DFT (PBEsol) run on AlP₃ (space group No. 166) finished: density of states within about 0.2 eV of the Fermi level = 0.119 states/eV per atom, shear modulus (Hill average) = 41.15 GPa, Young's modulus (Hill average) = 105.3 GPa, elastic constant C11 = 166.8 GPa, elastic constant C12 = 56.50 GPa, elastic constant C13 = 44.45 GPa
DFT (PBEsol) run on LaCoH₆ (space group No. 166) finished: elastic constant C33 = 120.5 GPa, elastic constant C44 = 45.90 GPa, Poisson's ratio (Hill average) = 0.229, longitudinal speed of sound in a polycrystal = 5.249 km/s, transverse speed of sound in a polycrystal = 3.114 km/s, elastic Debye temperature = 513.3 K
HSE06 hybrid DFT run on ilmenite ZnSnO₃ finished: volume = 11 Å³ per atom
r2SCAN meta-GGA run on Hf₂S (space group No. 194), biaxially strained by -2.4% in the (101̄0) plane finished: density of states within about 0.2 eV of the Fermi level = 0.335 states/eV per atom, energy relative to the unstrained cell = 18.17 meV/atom, mean in-plane stress, positive in tension = -6.385 GPa
MACE-MPA-0 (machine-learned potential) run on Ti6In2N (space group P4/mmm) finished: bulk modulus = 110 GPa
rVV10 run on Ti₃Sn₂S₅Se₅ (space group No. 156) finished: lowest optical phonon at the zone centre (negative if imaginary) = -60.53 cm⁻¹
BEEF-vdW run on SrBe₂As₂ (space group No. 139) finished: energy of formation = -0.6 eV per atom
PET-MAD-S 1.6 (machine-learned potential) run on InAl₅P₃Bi₃ (space group No. 156) finished: shear modulus (Hill average) = 26.85 GPa, Young's modulus (Hill average) = 69.37 GPa, elastic constant C11 = 89.11 GPa, elastic constant C12 = 34.75 GPa, elastic constant C13 = 34.76 GPa, elastic constant C33 = 116.8 GPa
DFT (PBEsol) run on RbK2Cl3 (space group P-3m1) finished: energy of formation = -2.0 eV per atom
PBEsol+D3(BJ) run on SnBi₃ (space group No. 166) finished: density of states within about 0.2 eV of the Fermi level = 0.533 states/eV per atom
DFT (PBEsol) run on Hf₂VW (space group No. 225) finished: bulk modulus = 151 GPa
MACE-MPA-0 (machine-learned potential) run on YInOSe₂ (space group No. 129) (remark: without LO-TO splitting) finished: top optical phonon = 452 cm⁻¹
PET-OMat-S (machine-learned potential) run on CoPt5Fe2 (space group I4/mmm) finished: bulk modulus = 180 GPa
DFT-LDA run on black P (space group Cmce), +3% shear strain between [100] and [001] (remark: without LO-TO splitting) finished: top optical phonon = 467 cm⁻¹ [experiment: unstrained P (orthorhombic A17 black phosphorus, Cmce): highest zone-centre phonon 467 cm⁻¹ (Raman)]
HISS run on BaMgN₁₂ (space group No. 22) finished: mean electron mass = 0.70 electron masses
r2SCAN meta-GGA run on BiGeTe2 (space group R-3m) finished: energy of formation = 0.0 eV per atom
r2SCAN meta-GGA run on Al₅N₃P₂ (space group No. 166) (remark: without LO-TO splitting) finished: top optical phonon = 709 cm⁻¹
r2SCAN meta-GGA run on Ba₃SrAu₂O₄Cl₂ (space group No. 8) finished: mean distance from the Cl site to its 18 nearest neighbours = 3.755 Å
r2SCAN meta-GGA run on TaMo₂N (space group No. 12), constrained to the TaV₂N lattice finished: lowest optical phonon at the zone centre (negative if imaginary) = 160.8 cm⁻¹
r2SCAN meta-GGA run on Nb₅Pd (space group No. 65), biaxially strained by +2% in the (010) plane finished: density of states within about 0.2 eV of the Fermi level = 0.855 states/eV per atom, energy relative to the unstrained cell = 10.89 meV/atom, mean in-plane stress, positive in tension = 4.802 GPa
HSE06 hybrid DFT run on CuInTe2 (space group I-42d) (remark: without LO-TO splitting) finished: top optical phonon = 172 cm⁻¹
r2SCAN meta-GGA run on CaPdAlSi₂ (space group No. 119), under biaxial strain of +3.6% in the (100) plane, other dimensions fixed finished: lowest optical phonon at the zone centre (negative if imaginary) = 58.58 cm⁻¹
WC run on SrHfAu2 (space group P4/mmm) (remark: doubtful) finished: mean Fermi velocity = 3.781 10⁵ m/s
HISS run on Ti2Rh2Co3Ni (space group Fmmm), +2.4% uniaxial strain along [001] finished: volume = 12 Å³ per atom
r2SCAN+D3(BJ) run on BaSrGa₄ (space group No. 216) finished: energy of formation = -0.4 eV per atom
HSE06 hybrid DFT run on Na5H4F (space group R-3m) finished: calculated smallest direct gap = 5.408 eV
GW (G0W0 from r2SCAN) run on MgZn₃Se₂Te₂ (space group No. 156) finished: calculated band gap = 2.0 eV
HSE06 hybrid DFT run on MgCu₂PbTe₄ (space group No. 121) (remark: doubtful) finished: calculated band gap = 0.2 eV
PET-OMat-S (machine-learned potential) run on ZnIn₂SnAs₄ (space group No. 121) finished: mean lattice thermal conductivity at 300 K = 12.39 W/(m K), lattice thermal conductivity across the c axis at 300 K = 12.23 W/(m K), lattice thermal conductivity along the c axis at 300 K = 12.70 W/(m K), mean lattice thermal conductivity at 300 K with a single isotope of each element = 12.51 W/(m K)
PBEsol+DMFT run on Cr3N2 (space group R-3m), -2.4% uniaxial strain along [1-100], other dimensions held finished: calculated band gap = 0.0 eV
vdW-DF3-opt1 run on α-SnS (space group No. 62) (remark: doubtful: it relaxed to a cell whose proportions differ from the given one's by over 8%) finished: volume = 24 Å³ per atom [experiment: volume 24.54 Å³/atom (diffraction)]
r2SCAN meta-GGA run on Zr₂MoPd (space group No. 123) finished: lowest optical phonon at the zone centre (negative if imaginary) = 90.85 cm⁻¹